InV3O9 [P21/m, #11] was studied in r2SCAN+U, where its magnetic moment equals 0.00 μB per atom.
Within r2SCAN+rVV10, BaPr3Cu4 [P3m1] (remark: 4f moments left out; the magnetic order is undecided) is found to have a largest atomic moment of 0.13 μB, a magnetisation of 0.02 T and a size of the spin polarisation at Fermi level of 5 %.
CaCo4Sn2Sb10 [P1] (temperature: 300, bands: hse06, carriers: electrons, doping: 19) was studied in perturbation theory (r2SCAN), where its electronic permittivity, as AMSET was given it equals 32.0.
ZnAl2S4 [Fd-3m] was studied in r2SCAN+rVV10, where its bulk modulus equals 97 GPa.
Within DFT-r2SCAN, TlBa6Zr6TaO21 [R-3] (temperature: 300) is found to have a share of the heat-carrying phonons' scattering that is by four-phonon collisions at 300 K by the Boltzmann equation in r2SCAN of 10.5 % and a free path beyond which half of the heat is carried at 300 K by the Boltzmann equation in r2SCAN of 4.7 nm.
Within DFT-r2SCAN, Sr4Ru3O10 [Cmce, #64] is found to have a volume of 12.8 Å³ per atom. As measured, Sr4Ru3O10 (Cmce) has a volume of 12.87 Å³/atom (diffraction).
Within DFT-HSE06, spinel CdAl2S4 is found to have a volume of 19.5 Å³ per atom. In experiments on CdAl2S4 (I-4), the volume is 22.82 Å³/atom (diffraction).
Within DFT-HSE06, ordered Sr3.5Ca0.5IrO6 [R32, #155] is found to have a calculated band gap of 1.38 eV.
The (100) facet of K2TiTeO6 [Fm-3m, #225] was studied in DFT-r2SCAN, where its ionization energy equals 4.63 eV.
YGeSbTe4 [Cm, #8] was studied in r2SCAN+rVV10, where its lattice thermal conductivity in its best direction at 300 K by the Boltzmann equation in r2SCAN equals 2.59 W/(m K).
Within r2SCANh, of the electrons alone, at long wavelengths, ZnGeTe2 [I-42d, #122] is found to have a birefringence of 0.294 and a refractive index of 3.196.
Within G0W0 from r2SCAN, MoO3 [P31c, #159] (start: r²SCAN) is found to have a least direct gap by G0W0 from r2SCAN of 4.35 eV and an excess of the least direct gap over the band gap by G0W0 from r2SCAN of 0.20 eV. When MoO3 (orthorhombic alpha-MoO3, Pnma) is measured, the smallest direct gap is 3.2 eV (nanostructure, diffuse reflectance spectroscopy).
Within DFT-r2SCAN, VCoP [F-43m, #216] is found to have a density of 6.15 g/cm³, a cohesive energy of 4.83 eV/atom and a states at Fermi level of 0.725 per eV per atom.
MgNiO2 [R-3m] (temperature: 300, grain: 20) was studied in DFT-HSE06, where its share of the heat-carrying phonons' scattering that is by four-phonon collisions at 300 K by the Boltzmann equation in HSE06 equals 6.1 % and its free path beyond which half of the heat is carried at 300 K by the Boltzmann equation in HSE06 equals 44.4 nm.
Within r2SCAN+U, Al6W3O16 [P-1, #2] is found to have a density of 6.34 g/cm³ and an energy above competing phases of 20 meV/atom.
Ba3Al2Sb4 [C2/c, #15] (temperature: 900, bands: hse06, carriers: holes, doping: 19) was studied in strained cells' levels (r2SCAN, without spin-orbit coupling), where its holes' deformation potential equals 2.0 eV.
AgCu3O2 [R-3m, #166] (temperature: 600, bands: hse06, doping: 21) was studied in Boltzmann transport at a constant relaxation time (r2SCAN's bands fitted to HSE06's, with spin-orbit coupling), where its Seebeck coefficient with 10²¹ holes per cm³ at 600 K from the bands alone equals 173 μV/K, its conductivity mass with 10²¹ holes per cm³ at 600 K equals 2.31 mₑ, its complexity factor with 10²¹ holes per cm³ at 600 K equals 2.1, its peak power factor with holes at 600 K for 10 fs equals 36.4 μW/(cm K²), its peak power factor with holes at 600 K for 10 fs along the best axis equals 45.0 μW/(cm K²) and its ratio of the best axis's peak power factor with holes at 600 K to the worst axis's at that doping equals 2.3.
Within DFT-r2SCAN, the (111) facet of ordered Mg0.75Hg0.25 [Pm-3m, #221] is found to have a surface energy of 0.61 J/m².
Lu2O3 [R-3c, #167] was studied in DFT-r2SCAN, where its density equals 9.72 g/cm³, its energy above competing phases equals 44 meV/atom and its cohesive energy equals 7.25 eV/atom. Experimentally, Lu2O3 (Ia-3) has a density of 9.4 g/cm³ (powder).
Within r2SCAN, Reuss's bound at 300 K, ordered Ba0.5Sr0.5La2BeO5 [P21, #4] is found to have a Reuss bulk modulus at 300 K by r2SCAN of 116.2 GPa.
Ta2Ir2InSb [P-4m2] (temperature: 300) was studied in Boltzmann equation in r2SCAN+rVV10, where its mean lattice thermal conductivity in r2SCAN with dispersion forces at 300 K equals 16.8 W/(m K), its lattice thermal conductivity in its worst direction at 300 K by the Boltzmann equation in r2SCAN equals 16.28 W/(m K), its ratio of the best direction's lattice thermal conductivity to the worst's at 300 K by the Boltzmann equation in r2SCAN equals 1.05, its mean width of the phonons, as a share of their frequency, at 300 K by the Boltzmann equation in r2SCAN equals 0.35 % and its share of the lattice thermal conductivity that is tunnelling between modes at 300 K by the Boltzmann equation in r2SCAN equals 0.36 %.
BaPd5Sb4 [I-4, #82] was studied in DFT-r2SCAN, where its highest vibration at Γ, without the longitudinal shift equals 212 cm⁻¹, its lowest optical vibration equals 34 cm⁻¹ and its frequency of Ba in step with its own copies equals 56 cm⁻¹.
Within r2SCAN+rVV10, Y5Ru2Bi [I4/mcm] is found to have a spin polarisation of the current, negative for the minority spin of 0.00 %, a root-mean-square Fermi velocity of 2.60 10⁵ m/s, a lowest plasma frequency of any direction of 2.32 eV, a resistivity times mean free path of 23.1 10⁻¹⁶ Ω m², a resistivity times mean free path, along the best axis of 17.6 10⁻¹⁶ Ω m² and a resistivity times mean free path, along the worst axis of 27.3 10⁻¹⁶ Ω m².
Sc2Hf5N8 [Immm] was studied in r2SCAN, from the optical spectrum, where its plasma energy of the free electrons equals 5.18 eV.